DFT results

When Ba6Mg19Al4 in F-43m is calculated with DFT (r2SCAN), the V/N is 28.5 Å³ per atom.

We ran DFT (PBEsol) on Ca3Pt2 in P4/mbm and found that its modulus of rigidity is 29 GPa and its Young's modulus (Y) is 75 GPa.

We ran RPBE on the (100) delta-hafnium(III) nitride surface (slab: large) and found that its hydrogen adsorption energy calculated with the RPBE functional is -0.41 eV.

When a neutral C vacancy in TiNbC in P3m1 (C-rich) is calculated with DFT (r2SCAN), the energy of formation is 2.54 eV.

We ran DFT (r2SCAN) on the (331) surface of ZnIn2Se2S2 in F-43m (remark: may be polar) and found that its surface energy σ is 0.46 J/m^2.

When the (11-20) surface of LaMo6S8 in R-3 is calculated with RPBE, the ΔE_ads(CO) at the RPBE level is -1.00 eV.

We ran DFT (r2SCAN) on the (010) Lu2YN3 surface in Immm and found that its surface energy σ is 1.24 J/m^2.

We ran DFT (r2SCAN) on KCuPtS3 in P-31m and found that its V/N is 21.1 Å³ per atom.

We ran r²SCANh on barium aluminum oxide in P-31m and found that its calculated electronic band gap is 5.99 eV. Measurements on BaAl2O4 (P63) find an optical gap of 6.5 eV (roughly, at 10 K, by ultraviolet excitation spectroscopy, on a powder).

When Co3GaB in Pm-3m is calculated with DFT (r2SCAN), the magnetic moment per atom is 0.00 Bohr magnetons per atom.

We ran r²SCAN+U on Ba16Cu7Hf2Te7O48 in P4/mmm and found that its maximum on-site magnetic moment is 0.73 Bohr magnetons, its Js is 0.00 T and its magnetic energy difference ΔE = E_other − EFM (lowest-energy other order) is -11.5 meV per magnetic atom.

When bismuth trisulfide in P6_3mc is calculated with r²SCAN+rVV10, the D_calc is 6.50 g/cm^3, the decomposition energy (negative if stable) is 33 meV atom⁻¹ and the cohesive energy is 3.29 eV atom⁻¹. In the lab, Bi2S3 (Pnma) shows a cohesive energy of 2.89 eV per atom (heats of formation). In the lab, Bi2S3 (bismuthinite, stibnite type, Pnma) shows a density of 6.8081 g/cm³ (299 K, X-ray diffraction).

We ran DFT (r2SCAN) on the (001) Li5Hf13N16 surface in P2/m and found that its surface energy σ is 0.42 J/m^2.

When MgSi2O5 in Ima2 is calculated with HSEsol, the E_form is -2.96 eV atom⁻¹.

When CsRbAg2PdTe3 in P2_1/m is calculated with DFT (r2SCAN), the E_form is -0.61 eV atom⁻¹.

When the (112) ZrPt8Si4 surface in I4/mmm is calculated with DFT (r2SCAN), the electron work function is 5.04 eV.